DFT results

Formula, Symmetry, System, Functional, Volume [Å^3/atom], experiment
C10H6Se2, P-1, at 0.5 GPa, rVV10, 11, "C10H6Se2 (P-1) at ambient pressure: volume = 12.25 Å³/atom (298 K, diffraction)"